With DFT-PBEsol, we obtain for Al substituting for Zn (next to 3 S and 1 Se) in CdZn2S2Se (P3m1) (1 in 8) a lattice parameter along the a axis of 3.986 angstrom, a lattice parameter c of 9.804 angstrom, a ⟨d⟩ from the doped site to its 4 NNs of 2.370 angstrom and a relative change in volume per atom of 1.785 %.
Measurements on YSeH (P-6m2) find a = 3.833 Å. Calculations on YSeH (#187) with DFT-PBEsol yield a lattice parameter along the a axis of 3.793 angstrom and a lattice parameter c of 3.850 angstrom.
With DFT-PBE, we obtain for Nb substituting for W in WMoGe2Si2 (P4mm) (1 in 4) a lattice parameter along the a axis of 3.288 angstrom, a lattice parameter c of 8.125 angstrom, a ⟨d⟩ from the doped site to its 10 NNs of 2.701 angstrom and a relative change in volume per atom of 0.858 %.
Calculations on a P substitutional on Se (P(Se)) in a sheet of SiSSe (1 of 12 replaced) with DFT (LDA) yield a lattice parameter along the a axis of 3.323 angstrom, a z_max − z_min of the atomic positions of 2.877 angstrom, a ⟨d⟩ from the doped site to its 3 NNs of 2.300 angstrom and a ΔA_atom/A_atom of -1.411 %.
Calculations on Hf2Se3Te (P3m1) with PBE+D3(BJ) yield a lattice parameter along the a axis of 3.743 angstrom and a lattice parameter c of 12.49 angstrom.
With DFT-PBEsol, we obtain for an Ag substitutional on Pd (Ag(Pd)) in PdPtTe₂ (#47) (doped with 25% silver) a lattice parameter along the a axis of 3.958 angstrom, a b-axis lattice constant of 4.026 angstrom, a lattice parameter c of 6.748 angstrom, a ⟨d⟩ from the doped site to its 4 NNs of 2.717 angstrom and a relative change in volume per atom of 2.160 %.
Experiment gives MgSiN2 (Pna21) a density of 3140 kg/m³ (ceramic, 300 K). Calculations on magnesium silicon nitride (MgSiN₂) (#156) with DFT-PBE yield a lattice parameter along the a axis of 3.108 angstrom, a lattice parameter c of 5.299 angstrom, a D_calc of 3.011 g/cm3, an average nearest-neighbor distance of 1.793 angstrom and a minimum distance between any two atoms of 1.646 angstrom.
With DFT-r2SCAN, we obtain for Co substituting for Ga in GaF3 (R-3c) (1 in 8) a lattice parameter along the a axis of 4.941 angstrom, a lattice parameter c of 13.13 angstrom, a ⟨d⟩ from the doped site to its 6 NNs of 1.910 angstrom and a relative change in volume per atom of 0.366 %.
Measurements on Ti2InC (P63/mmc) find a = 3.133, c = 14.1 Å (211 MAX phase, hexagonal, powder, 300 K, synchrotron XRD). With DFT-PBEsol, we obtain for Ti₂InC MAX phase a lattice parameter along the a axis of 3.107 angstrom and a lattice parameter c of 14.03 angstrom.
Calculations on a Pb substitutional on Sn (Pb(Sn)) in Th₂Sn₃Bi₃ (#166) (1 of 12 replaced) with DFT-r2SCAN yield a lattice parameter along the a axis of 6.867 angstrom, a lattice parameter c of 16.84 angstrom, a ⟨d⟩ from the doped site to its 12 NNs of 3.461 angstrom and a relative change in volume per atom of 0.426 %.
With DFT-PBEsol, we obtain for In₄Ga₂P₃Sb₃ (#156) a lattice parameter along the a axis of 4.278 angstrom and a lattice parameter c of 21.20 angstrom.
With DFT-PBE, we obtain for a Ga substitutional on Cd (Ga(Cd)) in Pb₃CdS₄ (#166) (1 of 4 replaced) a lattice parameter along the a axis of 4.149 angstrom, a lattice parameter c of 40.70 angstrom, a ⟨d⟩ from the doped site to its 6 NNs of 2.783 angstrom and a relative change in volume per atom of -0.453 %.
With DFT-PBEsol, we obtain for ordered PtGe₀.₅Si₀.₅ (#99) a lattice parameter along the a axis of 3.468 angstrom, a lattice parameter c of 5.011 angstrom, a D_calc of 13.52 g/cm3, an average nearest-neighbor distance of 2.482 angstrom and a minimum distance between any two atoms of 2.466 angstrom.
With PBE+D3(BJ), we obtain for Ga2TeSe (P-6m2) a lattice parameter along the a axis of 3.935 angstrom and a lattice parameter c of 16.43 angstrom.
With DFT-PBEsol, we obtain for Hf₂ZrSnO₈ (#47) a lattice parameter along the a axis of 3.207 angstrom, a b-axis lattice constant of 6.803 angstrom and a lattice parameter c of 6.835 angstrom.
With DFT-PBEsol, we obtain for a Sn substitutional on Ga (Sn(Ga)) (site 6 of 6) in ordered Ga₀.₇₅Al₀.₂₅P₀.₁₂₅As₀.₈₇₅ (#156) (1 of 18 replaced) a lattice parameter along the a axis of 4.000 angstrom, a lattice parameter c of 26.25 angstrom, a ⟨d⟩ from the doped site to its 4 NNs of 2.639 angstrom and a relative change in volume per atom of 1.518 %.